Simulation summary

Within r2SCAN, Ti$_{2}$VMo$_{2}$ in I4/mmm (remark: the magnetic order is undecided) is found to have a largest atomic moment of 0.44 μB, a magnetisation of 0.18 T, a size of the spin polarisation at Fermi level of 15 % and a lead of parallel spins over the best other order of -1 meV per magnetic atom.

Within r²SCAN+rVV10, La4Ti3O12 in R-3 is found to have a shear modulus of 82 GPa and a Young's modulus of 212 GPa.

Within r2SCAN, the (01-12) surface of Fe7Pt6 in R-3m is found to have a work function of 4.75 eV.

MnRhBe$_{2}$ in Fm$\bar{3}$m was studied in r2SCAN, where its density equals 6.92 g/cm³, its energy above competing phases equals 4 meV/atom, its cohesive energy equals 4.56 eV/atom and its states at Fermi level equals 0.25 per eV per atom.

Ti$_{2}$ZnIn in P4/mmm was studied in PBEsol, where its volume equals 16.6 Å³/atom.

Al3Se4 in P-43m was studied in r²SCAN+rVV10, for the best-conducting or the mean polarisation, where its energy of the lowest plasmon for the best-conducting or the mean polarisation equals 1.83 eV.

Within r2SCAN, a double perovskite Ba$_{2}$YReO$_{6}$(110) slab is found to have a surface energy of 1.26 J/m2.

Within Boltzmann equation in r²SCAN+U, BiMn$_{2}$O$_{6}$ in P$\bar{3}$1m (remark: without scattering by spins) is found to have a ratio of the best direction's lattice thermal conductivity to the worst's at 300 K by the Boltzmann equation in r2SCAN+U of 1.64, a lattice thermal conductivity in its worst direction at 300 K by the Boltzmann equation in r2SCAN+U of 5.65 W/(m K) and a mean lattice thermal conductivity in r2SCAN+U at 300 K of 8.07 W/(m K).

a Tm$_{3}$Rh$_{4}$Cd(01$\bar{1}$5) slab in R$\bar{3}$m was studied in r2SCAN, where its work function equals 3.47 eV.

Within r2SCAN, Fe$_{3}$CoAl$_{4}$ in P4/mmm is found to have a mean ε2 of the transitions between bands from 800 to 2500 nm of 20.0, a mean absorption of a small sphere in water from 700 to 1350 nm of 3.7 μm² per μm³ and a mean absorption of a small sphere in water from 400 to 700 nm of 14.8 μm² per μm³.

Lu$_{3}$Ni$_{6}$Al$_{2}$ in Im$\bar{3}$m was studied in r2SCAN, where its net moment equals 0.00 μB/atom.

a Sc$_{4}$SiS$_{2}$(011) slab in Cmcm was studied in r2SCAN, where its work function equals 2.73 eV.

Ni$_{15}$O$_{16}$ in R$\bar{3}$m was studied in r²SCAN, for the best-conducting or the mean polarisation, where its energy of the lowest plasmon for the best-conducting or the mean polarisation equals 0.46 eV.

Within r2SCAN, clinopyroxene MgGeO3 in C2/c is found to have a lattice thermal conductivity along a at 600 K by the Boltzmann equation in r2SCAN of 5.28 W/(m K), a lattice thermal conductivity along b at 600 K by the Boltzmann equation in r2SCAN of 4.80 W/(m K), a lattice thermal conductivity along c at 600 K by the Boltzmann equation in r2SCAN of 7.98 W/(m K), a free path beyond which half of the heat is carried at 600 K by the Boltzmann equation in r2SCAN of 27.8 nm, a mean lattice thermal conductivity with one isotope of each element at 600 K by the Boltzmann equation in r2SCAN of 6.23 W/(m K) and a share of the heat-carrying phonons' scattering that is by four-phonon collisions at 600 K by the Boltzmann equation in r2SCAN of 6.9 %.

Within r²SCAN+rVV10, Ag$_{5}$Te$_{3}$ in I4/mcm is found to have a net moment of 0.00 μB/atom.

Within HSE06, Ni2V4O9 in Cc (temperature: 300) (remark: without scattering by spins) is found to have a lattice thermal conductivity in its best direction at 300 K by the Boltzmann equation in HSE06 of 9.67 W/(m K), a mean lattice thermal conductivity with one isotope of each element at 300 K by the Boltzmann equation in HSE06 of 8.57 W/(m K), a lattice thermal conductivity along a at 300 K by the Boltzmann equation in HSE06 of 9.49 W/(m K), a lattice thermal conductivity along b at 300 K by the Boltzmann equation in HSE06 of 8.74 W/(m K) and a lattice thermal conductivity along c at 300 K by the Boltzmann equation in HSE06 of 7.28 W/(m K).

LiGdTe$_{2}$ in R$\bar{3}$m was studied in harmonic phonons (r²SCAN, with PBEsol's Born charges), where its zero-point energy by r2SCAN equals 20.2 meV per atom, its top of the phonon spectrum by r2SCAN equals 261 cm⁻¹, its lowest phonon among the waves that double the cell (negative if imaginary) by r2SCAN equals 25 cm⁻¹, its ratio of the lowest phonon gap's upper edge to its lower (1 if there is no gap) by r2SCAN equals 1 and its harmonic heat capacity per volume at 298 K by r2SCAN equals 1.368 MJ/(m³·K).

tapiolite iron(II) tantalate was studied in r2SCAN, where its volume equals 11.5 Å³/atom. Measurements on it find a volume of 11.58 Å³/atom (diffraction).

Within r²SCAN+rVV10, ordered In$_{0.5}$Ga$_{0.5}$Bi in I$\bar{4}$2d is found to have a density of 7.25 g/cm³, an energy above competing phases of 6 meV/atom, a cohesive energy of 2.71 eV/atom and a states at Fermi level of 0.03 per eV per atom.

Within r2SCAN, Pb2GeO4 in P42/mbc is found to have a net moment of 0.00 μB/atom.

The (20-21) surface of ZrRu6P4 in P-6m2 was studied in r2SCAN, where its surface energy equals 2.03 J/m2.

Within ensemble Monte Carlo (on r²SCAN's valleys corrected by HSE06), gamma-indium monoselenide is found to have a mean velocity of electrons over their first 50 nm at 100 kV/cm of 3.51 10⁷ cm/s and a drift velocity of electrons at 100 kV/cm of 0.47 10⁷ cm/s.

ScAg$_{5}$ in C2/m (spin-orbit: if heavy) was studied in linear response in r²SCAN, where its electron-phonon coupling λ equals 0.26.

NbV2B4 in Immm was studied in r2SCAN, where its shear modulus equals 232 GPa and its Young's modulus equals 549 GPa.